First-principles data

When ordered Mo0.5W0.5Ge (P2_1) is calculated with DFT-r2SCAN, the D(E) averaged from about 0.2 eV below to about 0.2 eV above E_F is 0.625 states/eV per atom. When Nb3VC2N2 (Cm) (+1% uniaxial strain along [001]) is calculated with DFT-PBEsol, the longest C bond length in the first coordination shell is 2.338 Å and the strain averaged over the two transverse directions is -0.298 %. We ran PET-OMat-S (machine-learned potential) on CdZn2S3 (P3m1) (-1.2% uniaxial strain along [1-100]) and found that its V/N is 22.0 Å^3/atom. We ran MACE-MPA-0 (machine-learned potential) on Mn2P2O7 (P21/c) (remark: not the ground state) and found that its V/N is 12.0 Å^3/atom. In experiments on Mn2P2O7 (C2/m), the volume is 11.45 Å³/atom (diffraction). When GeSi9 (R3m) is calculated with DFT-r2SCAN, the theoretical smallest direct gap is 1.671 eV. When La2YLuO6 (P3m1) (+1% uniaxial strain along [11-20]) is calculated with CHGNet 0.3.0 (machine-learned potential), the V/N is 14.9 Å^3/atom. When ordered Ge2.5Sn0.5N4 (F-43m) is calculated with DFT-PBE, the formation enthalpy is 0.13 eV atom⁻¹. We ran DFT (LDA) on Ba2ZrTiSe6 (Pmm2) and found that its V/N is 26.0 Å^3/atom. When SrGaAl2Si (P-3m1) (-1% uniaxial strain along [1-100]) is calculated with DFT-PBE, the D(E) averaged from about 0.2 eV below to about 0.2 eV above E_F is 0.296 states/eV per atom, the elastic strain energy is 0.335 meV per atom and the axial stress under uniaxial loading (tensile positive) is -0.521 GPa. We ran DFT-r2SCAN on a 2D sheet of lead iodide and found that its electron affinity (EA) is 3.75 eV. When InGa5N6 (P31m) (-2% biaxial strain in the (10-10) plane) is calculated with PET-MAD-S 1.6+D3(BJ) (machine-learned potential), the V/N is 11.6 Å^3/atom. When ordered Al0.5Ga1.5O3 (R3) (+3% biaxial strain in the (0001) plane) is calculated with GFN1-xTB (tight binding), the V/N is 10.7 Å^3/atom. When LaGe2TaO6 (P4/mmm) is calculated with DFT (LDA) (remark: doubtful: it includes the strain energy of another functional's geometry), the formation enthalpy is -1.81 eV atom⁻¹. When CoIrGeSi (Pmn2_1) is calculated with DFT-PBEsol, the D(E) averaged from about 0.2 eV below to about 0.2 eV above E_F is 0.519 states/eV per atom. When CsMnInF6 (Imma) is calculated with PBE+U, the highest spin magnetic moment among all atomic sites is 4.670 μB. We ran DFT-PBEsol on Al2TaNbS8 (C2) (-1.5% biaxial strain in the (001) plane) and found that its elastic strain energy is 1.679 meV per atom and its direction-averaged in-plane stress σ_ip (positive for tension) is -0.634 GPa.